## Zr₃Mn₃Co₃Si₂Ge (Imm2, #44)
r²SCAN results
mean separation ⟨d⟩ between silicon and its 8 closest neighbors: 2.563 Å

## ordered Mg₀.₂Cd₀.₈S₀.₄Se₀.₆ (Imm2, #44)
r²SCAN results
largest Cd–ligand distance in the first coordination shell: 2.646 Å

## lutetium(III) sulfide (R-3, #148)
r2SCAN+D3(BJ)-ATM+SOC results
V/N: 24.1 Å³ per atom

## ordered Na₀.₅Li₀.₅AuF₄ (C2/m, #12), under biaxial strain of +3.6% in the (001) plane, other dimensions fixed
GGA-PBEsol results
elastic strain energy: 7.997 meV per atom
average in-plane stress (σ_xx + σ_yy)/2 (tensile > 0): 2.196 GPa

## NiAs-type SnCu, under biaxial strain of -1.2% in the (10-10) plane
HSE03 results
V/N: 18.8 Å³ per atom
measured: unstrained SnCu (P63/mmc): volume = 19.33 Å³/atom (diffraction)

## Cd₅ZnTe₂S₂Se₂ (Cm, #8)
PET-OMat-S (machine-learned potential) results
S-wave velocity of the polycrystalline material: 1.757 km s⁻¹
Debye temperature derived from elastic moduli: 190.2 K

## SrCuRuGe₂ (I-4m2, #119)
GAM results
near-Fermi-level density of states (DOS, window half-width ≈ 0.2 eV): 0.692 states/eV per atom

## NaIBr6 (R-3)
GGA-PBEsol results
average ε_∞: 5.552
mean long-wavelength refractive index: 2.356

## 3C-silicon carbide (F-43m, #216)
r²SCAN results
remark: without LO-TO splitting
highest optical phonon frequency at Γ: 798 cm^-1
measured: highest zone-centre phonon = 797.5 cm⁻¹ (3C (zinc blende), 292 K, FTIR reflectance)

## MgZr3N (Pm-3m)
r2SCAN+SOC results
calculated E_g: 0.00 eV

## AgTlTe (Pnma, #62)
HSE results
calculated direct band gap: 1.248 eV

## WZ indium(III) phosphide, ε_[11-20] = -2.4%, uniaxial
Vashishta (force field) results
elastic strain energy: 3.799 meV per atom
uniaxial stress (tension positive): -1.937 GPa

## TaMoAuPt (Pmmm, #47)
MN12-SX results
near-Fermi-level density of states (DOS, window half-width ≈ 0.2 eV): 0.480 states/eV per atom
mean Fermi speed: 5.363 10⁵ m/s

## HfSnS₂Te₂ (P3m1, #156), ε_[11-20] = +1%, uniaxial
r2SCAN+D3(BJ) results
V/N: 27.5 Å³ per atom

## ordered Sr₀.₅Ca₀.₅IrFeSn₂ (C222, #21)
r2SCAN+rVV10 results
remark: not the ground state
net magnetic moment μ: 0.60 μB/atom

## BeO (F-43m), +1.5% biaxial strain in the (001) plane
r²SCAN results
V/N: 7.0 Å³ per atom
measured: unstrained BeO (P63mc): volume = 6.90 Å³/atom (diffraction)